Compound & Symmetry & System & Method & Remark & Result & measured \\
\hline
TeO3 & R-3c & - & HSE06 hybrid DFT & - & calculated largest E$_{g}$ near the Fermi energy 2.998 eV; calculated energy separation between the highest filled and lowest empty states 2.998 eV & optical gap 3.1 eV (at an unstated temperature, by diffuse reflectance) \\
BiB$_{2}$O$_{4}$F & P3$_{2}$ & Ge replacing B (next to 1 F and 3 O), site fraction 1/6 & PBE0 & doubtful: the cell isn't fully relaxed & calculated largest E$_{g}$ near the Fermi energy 2.213 eV; calculated energy separation between the highest filled and lowest empty states 2.213 eV; total magnetization of the cell 1 μ_B; largest local magnetic moment (spin contribution) 0.148 μ_B & undoped BiB2O4F (P32): band gap 4.43 eV (powder, 295 K, UV-Vis diffuse reflectance) \\
La2GeI2 & - & Br substituting for I in a sheet, 1 in 14 & DFT-LDA & - & calculated largest E$_{g}$ near the Fermi energy 0.274 eV; calculated energy separation between the highest filled and lowest empty states 0.274 eV & - \\
ScGeNbO$_{6}$ & P4$_{2}$nm & - & mTASK & - & calculated largest E$_{g}$ near the Fermi energy 3.495 eV; calculated energy separation between the highest filled and lowest empty states 3.495 eV & - \\
Rb$_{2}$GeCl$_{4}$Br$_{2}$ & I4/mmm & - & HSE06 hybrid DFT & - & calculated largest E$_{g}$ near the Fermi energy 2.620 eV; calculated energy separation between the highest filled and lowest empty states 2.617 eV & - \\
Sn$_{2}$GeSi$_{9}$ & P1 & P replacing Sn (next to 2 Ge and 2 Si), site fraction 1/4 & HSE06 hybrid DFT & - & calculated largest E$_{g}$ near the Fermi energy 0.317 eV; calculated energy separation between the highest filled and lowest empty states 0.000 eV & - \\
CdZnI4 & P-4m2 & - & DFT-LDA & - & calculated largest E$_{g}$ near the Fermi energy 1.958 eV; calculated energy separation between the highest filled and lowest empty states 1.958 eV & - \\
Hf$_{2}$N$_{2}$O & I4/mmm & P replacing N, site fraction 1/10 & HSE06 hybrid DFT & - & calculated largest E$_{g}$ near the Fermi energy 2.365 eV; calculated energy separation between the highest filled and lowest empty states 2.365 eV & - \\
InK$_{3}$Br$_{4}$ & I4/mmm & neutral vacancy on the Br sublattice (next to 1 In and 5 K), 32-atom supercell & HSE06 hybrid DFT & - & calculated largest E$_{g}$ near the Fermi energy 1.957 eV; calculated energy separation between the highest filled and lowest empty states 0.989 eV; total magnetization of the cell 1 μ_B; largest local magnetic moment (spin contribution) 0.260 μ_B & - \\
Lu$_{2}$GeSiO$_{7}$ & Cm & neutral vacancy on the Lu sublattice, 33-atom supercell & HSE06 hybrid DFT & - & calculated largest E$_{g}$ near the Fermi energy 3.853 eV; calculated energy separation between the highest filled and lowest empty states 1.891 eV; total magnetization of the cell 3 μ_B; largest local magnetic moment (spin contribution) 0.736 μ_B & - \\
WCl3Br & C2/m & I substituting for Br, 1 in 6 & HSE06+D3(BJ) & doubtful & calculated largest E$_{g}$ near the Fermi energy 1.075 eV & - \\
stannite Cu2HgGeS4 & I-42m & Pb substituting for Ge, 1 in 4 & HSE12s & - & calculated largest E$_{g}$ near the Fermi energy 0.808 eV; calculated energy separation between the highest filled and lowest empty states 0.808 eV & undoped Cu2HgGeS4 (high-temperature orthorhombic, Pmn21): band gap 1.6 eV \\
BiCuSrS$_{3}$ & Cmcm & neutral antisite Cu on the Sr sublattice, 36-atom supercell & r2SCAN+rVV10 & - & calculated largest E$_{g}$ near the Fermi energy 1.113 eV; calculated energy separation between the highest filled and lowest empty states 0.335 eV & - \\
Ge$_{6}$SSe$_{4}$Te & P1 & neutral vacancy on the Se sublattice (site 2 of 4), 24-atom supercell & HSE06 hybrid DFT & - & calculated largest E$_{g}$ near the Fermi energy 0.230 eV; calculated energy separation between the highest filled and lowest empty states 0.000 eV & - \\
BaAgBiS3 & P2_1/m & neutral silver vacancy, 24-site supercell & MS-B86bl & - & calculated largest E$_{g}$ near the Fermi energy 1.410 eV; calculated energy separation between the highest filled and lowest empty states 0.000 eV & - \\
Cu2HgSnS4 & I-42m & Pb substituting for Hg, 1 in 4 & r2SCAN0 & - & calculated largest E$_{g}$ near the Fermi energy 1.536 eV; calculated energy separation between the highest filled and lowest empty states 1.536 eV & undoped Cu2HgSnS4 (I-42m): band gap 0.9 eV (powder, diffuse reflectance) \\
LiK$_{2}$As & Cmcm & neutral vacancy on the K sublattice, 32-atom supercell & HSE06 hybrid DFT & - & calculated largest E$_{g}$ near the Fermi energy 0.951 eV; calculated energy separation between the highest filled and lowest empty states 0.169 eV; largest local magnetic moment (spin contribution) 0.340 μ_B & - \\
CaV2O6 & C2/c & - & MS0 & - & calculated largest E$_{g}$ near the Fermi energy 3.689 eV; calculated energy separation between the highest filled and lowest empty states 3.689 eV & - \\
orthorhombic Mn$_{2}$Ca$_{3}$O$_{7}$ & Cmc2$_{1}$ & - & HSE06 hybrid DFT & not the ground state & calculated largest E$_{g}$ near the Fermi energy 1.873 eV; calculated energy separation between the highest filled and lowest empty states 1.873 eV; largest local magnetic moment (spin contribution) 2.694 μ_B & band gap 1.29 eV (polycrystal, 295 K, diffuse reflectance) \\
Al$_{2}$InBP$_{4}$ & Pm & neutral antisite In on the B sublattice, 32-atom supercell & HSE06 hybrid DFT & - & calculated largest E$_{g}$ near the Fermi energy 1.577 eV; calculated energy separation between the highest filled and lowest empty states 1.577 eV & - \\
3R beta-CuCNS & R3m & Se replacing Cu, site fraction 1/16 & HSE06 hybrid DFT & - & calculated largest E$_{g}$ near the Fermi energy 3.456 eV; calculated energy separation between the highest filled and lowest empty states 0.000 eV; total magnetization of the cell 1 μ_B; largest local magnetic moment (spin contribution) 0.165 μ_B & undoped CuCNS (beta, hexagonal (rhombohedral), R3m): band gap 3.6 eV (powder, UV-visible absorption) \\
ThCaBr$_{6}$ & Pmma & Ce replacing Th, 25% Ce doping & rev-vdW-DF2 & - & calculated largest E$_{g}$ near the Fermi energy 0.288 eV; calculated energy separation between the highest filled and lowest empty states 0.288 eV & - \\
SnGeSe$_{4}$ & Pc & neutral native Ge interstitial, 36-atom supercell & DD-r2SCANH & - & calculated largest E$_{g}$ near the Fermi energy 2.215 eV; calculated energy separation between the highest filled and lowest empty states 2.215 eV & - \\
AcLiSbH & P3m1 & neutral native Ac interstitial, 32-atom supercell & r2SCAN+D4 & - & calculated largest E$_{g}$ near the Fermi energy 0.718 eV; calculated energy separation between the highest filled and lowest empty states 0.000 eV & - \\